Computed values

When the (101) surface of Ru4NiAl5 [P4/mmm] (11.7 Å film) is calculated with MACE-MPA-0 (machine-learned potential), the surface energy is 2.60 J/m2.
We ran DFT (PBEsol) on SrMgAu2Ga2 [P-3m1] and found that its lowest optical phonon at the zone centre (negative if imaginary) is 55.67 cm⁻¹.
When ordered Hf0.5Ti0.5C [#160] is calculated with MACE-MPA-0 (machine-learned potential), the elastic constant C44 is 198.3 GPa and the Poisson's ratio (Hill average) is 0.199.
When α-GeSe [Pnma] is calculated with DD-PBE0, the computed widest gap near the Fermi level is 1.212 eV and the computed gap between filled and empty levels is 1.212 eV. Experiment gives GeSe (Pnma) a band gap of 1.2 eV (optical).
When Mn substituting for Sn in D019 Ti3Sn [P63/mmc] (25% Mn) is calculated with r2SCAN meta-GGA (remark: doubtful: the cells may be in different spin or electronic states, so their differences needn't come from the stated change), the lattice constant a is 5.858 Å, the lattice constant c is 4.778 Å, the mean distance from the doped site to its 12 nearest neighbours is 2.921 Å and the change in volume per atom is -0.446 %.
When Sn substituting for Bi in NiPtBi2O8 [P2/m] (1 in 4) is calculated with DFT (PBEsol), the substitution energy is -1.89 eV.
We ran r2SCAN meta-GGA on the (101) surface of NiPtTa4 [#124] (3.9 Å film) and found that its work function is 4.38 eV.
When the (001) surface of Ti3Sc [#59] (5.2 Å film) is calculated with HISS, the computed band gap is 0.00 eV.
When a neutral missing Mo atom (v_Mo) (site 1 of 3) in Al2Mo3Nb3C4 [#156] (48-atom cell) is calculated with r2SCAN meta-GGA, the mean outward shift of the defect site's first shell of neighbours is -0.065 Å and the largest shift of a host atom is 0.098 Å.
We ran HSE06 hybrid DFT on the (100) surface of PoGa2Se4 [#87] (3.8 Å film) and found that its work function is 6.29 eV.
When ordered PbSbO2I0.5Cl0.5 [#38] is calculated with AM05, the hole mass (harmonic mean over directions) is 2.363 m_e and the energy of mixing from PbSbO2I and PbSbO2Cl in the Cmcm structure is 13.57 meV/atom.
When a (010) surface slab of Zr3Fe2Si4 (about 8 Å thick (on the ordered crystal's own axes), with Co for the outermost Fe) is calculated with DFT (PBEsol), the work function is 4.45 eV.